Formula & Symmetry & Case & experimental value & Theory & Result \\
\hline
Ca3Mg4Ge4 & C2/m & Zn substituting for Ge (6-fold site), 1 in 12 & - & PBEsol & DOS near E$_F$ (about ±0.4 eV) 0.257 states/eV per atom \\
Cu$_3$Mg$_4$Rh & P4/mmm & neutral Rh-on-Cu antisite defect (site 1 of 3), 32-atom host supercell & - & PBEsol & DOS near E$_F$ (about ±0.4 eV) 0.393 states/eV per atom \\
MoTa$_2$W$_4$ & R$\bar{3}$m & neutral W-site vacancy (next to 3 Mo, 4 Ta and 7 W), 28-atom host supercell & - & r²SCAN & DOS near E$_F$ (about ±0.4 eV) 0.517 states/eV per atom \\
Cu$_2$FePt & P4mm & - & - & PBEsol & DOS near E$_F$ (about ±0.4 eV) 0.661 states/eV per atom; spin polarisation of the electronic states near the Fermi level -37.29 %; maximum local spin moment 2.719 μ_B \\
MgTi4InN2 & P-6m2 & F substituting for N, 1 in 8 & - & r²SCAN & DOS near E$_F$ (about ±0.4 eV) 0.560 states/eV per atom \\
CoPt3 & Pmmm & - & CoPt3 (Pm-3m): ordered moment 1.64 μB (for Co, polarized neutron diffraction) & r²SCAN & DOS near E$_F$ (about ±0.4 eV) 1.014 states/eV per atom; spin polarisation of the electronic states near the Fermi level -26.02 %; maximum local spin moment 2.258 μ_B \\
Ge$_4$La$_2$Rh$_3$Zn & P$\bar{4}$m2 & - & - & BEEF-vdW & DOS near E$_F$ (about ±0.4 eV) 0.634 states/eV per atom \\
1T-zirconium ditelluride & P$\bar{3}$m1 & vanadium at the Zr position, 1 out of 9 & - & rev-vdW-DF2 & DOS near E$_F$ (about ±0.4 eV) 0.398 states/eV per atom; spin polarisation of the electronic states near the Fermi level 22.15 %; net spin magnetisation per cell 1.575 μ_B; maximum local spin moment 1.572 μ_B \\